Computed values

Crystal  Space group  Case  Theory  Remark  Result  lab value
Ta₂LaGe₂  #139  (100) biaxial strain, ε = -1.5%  TASK  -  density of states N(E) averaged over approximately EF ± 0.2 eV 0.256 states/eV per atom  -
WS₂  #187  -  CHGNet 0.3.0+D3(BJ) (machine-learned potential)  -  V/N 19 Å^3/atom  WS2 (R3m): volume 17.74 Å³/atom (diffraction)
CrN₂  #187  -  DFT (LDA)  -  theoretical direct gap Eg,dir 1.039 eV  -
NiFe₂W  #123  -  DFT-r2SCAN  -  Poisson's ratio (Hill) 0.323; polycrystalline P-wave velocity 5.366 km/s; aggregate shear-wave velocity VS 2.743 km/s; ΘD (elastic) 401.2 K  -
HgAg₂GeSe₂Te₂  #1  P1 configuration, 67% heteroatomic pairs  DFT-PBEsol  -  energy per atom referenced to the C2 atomic arrangement -1.345 meV per atom  -
Ga3Al4P6As  R3m  +3.6% biaxial strain in the (0001) plane  DFT-PBEsol  -  elastic strain energy 28.75 meV per atom; half-trace of the in-plane stress tensor (compression negative) 5.934 GPa  -
Al₄GaIn₃SbAs₇  #6  (100) biaxial strain, ε = +3.6%  DFT-PBEsol  doubtful: the gap is so narrow that the bands may be crossed or inverted  theoretical direct gap Eg,dir 0.136 eV  -
KIn2TiCl6  R3  -1% uniaxial strain along [1-100]  DFT-HSE06  -  net magnetization 0.1 μB per atom  -
Ni₃Mn₂  #166  (101̄0) biaxial strain, ε = -3.6%  PET-OMat-S (machine-learned potential)  -  V/N 10 Å^3/atom  -
Re₇V₂  #164  (0001) biaxial strain, ε = -1.6%  r²SCAN+SOC  -  density of states N(E) averaged over approximately EF ± 0.2 eV 0.722 states/eV per atom; elastic strain energy 15.14 meV per atom; half-trace of the in-plane stress tensor (compression negative) -10.58 GPa  -
vacancy-ordered double perovskite Cs₂TeI₆  -  -  DFT-r2SCAN  -  formation energy from the elements -1.1 eV/atom  -
NiGe  #198  +1% axial strain in the [111] direction  DFT-r2SCAN  -  V/N 13 Å^3/atom  unstrained NiGe (Pnma): volume 13.40 Å³/atom (diffraction)